DFT results

Compound & Space group & Theory & Volume per atom [A^3/atom] & experiment \\
\hline
YHg & Pm-3m & r2SCAN meta-GGA & 25 & volume 24.92 Å³/atom (diffraction) \\
Ta2Nb2AuC3 & P63/mmc & r2SCAN meta-GGA & 13 & - \\
Pr2Ni3Ge5 & Ibam & r2SCAN meta-GGA & 17 & - \\
Tm2RuSn2 & C2/m & r2SCAN+rVV10 & 23 & - \\
As3Se2 & R-3m & r2SCAN+rVV10 & 22 & - \\
Li2ZnSnSe4 & I-42m & r2SCAN+rVV10 & 24 & Li2ZnSnSe4 (Pc): volume 24.45 Å³/atom (296 K, diffraction) \\
Ti3Ni4P4 & Pm & r2SCAN meta-GGA & 13 & - \\
La4Rh3Au & Pmm2 & r2SCAN meta-GGA & 25 & - \\